DFT results

Compound	Symmetry	Functional	Volume [Å³/atom]	experiment
monoclinic silver antimony disulfide	C2/c, No. 15	DFT-HSE06	24.9	volume 23.17 Å³/atom (diffraction)
Hf<sub>2</sub>N<sub>2</sub>Se	P6<sub>3</sub>/mmc, No. 194	r2SCAN+rVV10	14.8	-
Lu<sub>2</sub>Ir<sub>2</sub>Al	Immm, No. 71	DFT-PBEsol	18.8	-
TiV<sub>3</sub>Mn<sub>4</sub>As<sub>4</sub>	P-43m, No. 215	DFT-PBE	15.1	-
NiGeSe	F-43m, No. 216	DFT-PBEsol	16.6	-
CdTiO<sub>3</sub> (cadmium metatitanate)	Pnma, No. 62	DFT-r2SCAN	11.0	CdTiO3 (Pna21): volume 11.03 Å³/atom (diffraction)
CuBr (copper monobromide)	Cmcm, No. 63	r2SCAN+rVV10	23.3	CuBr (F-43m): volume 23.09 Å³/atom (diffraction)
NbO<sub>2</sub> (niobium(IV) oxide)	I4<sub>1</sub>/amd, No. 141	DFT-r2SCAN	11.8	NbO2 (I41/a): volume 11.68 Å³/atom (diffraction)
Sr<sub>2</sub>IrSiC<sub>6</sub>	P-6m2, No. 187	DFT-r2SCAN	14.8	-
AuAsTe	Pca21	DFT-r2SCAN	27.2	-
Gd2SnO2Br4	P-3m1	DFT-r2SCAN	26.1	-
In<sub>6</sub>S<sub>7</sub> (hexaindium heptasulfide)	P2<sub>1</sub>/m, No. 11	DFT-r2SCAN	23.4	volume 22.86 Å³/atom (diffraction)
LiNi<sub>3</sub>O<sub>4</sub>	I4/mmm, No. 139	r2SCAN+U	8.7	-
Ba2GeI6	P-3	r2SCAN+rVV10	38.9	-
TiCuSn	P6<sub>3</sub>mc, No. 186	r2SCAN+rVV10	16.6	-
TlAuCl<sub>4</sub> (thallium tetrachloroaurate)	P4/mcc, No. 124	r2SCAN+rVV10	28.1	TlAuCl4 (C2/c): volume 28.26 Å³/atom (diffraction)
LiAsF<sub>6</sub> (lithium hexafluoroarsenate(V))	R-3, No. 148	DFT-r2SCAN	11.5	-
NaAg2CoF6	Fm-3m	r2SCAN+U	12.5	-
Mg<sub>2</sub>PdCd	Fm-3m, No. 225	DFT-r2SCAN	17.8	-
SrPtPb	Pnma	DFT-r2SCAN	25.8	-
SnF2	Pbcn	r2SCAN+rVV10	16.4	SnF2 (P212121): volume 18.11 Å³/atom (diffraction)
Rh<sub>3</sub>InH	Pm-3m, No. 221	DFT-r2SCAN	12.5	-
Lu4ReTe2	I4/mcm	r2SCAN+rVV10	26.9	-
Mn<sub>2</sub>As (dimanganese arsenide)	P4/nmm, No. 129	DFT-r2SCAN	15.7	volume 14.86 Å³/atom (diffraction)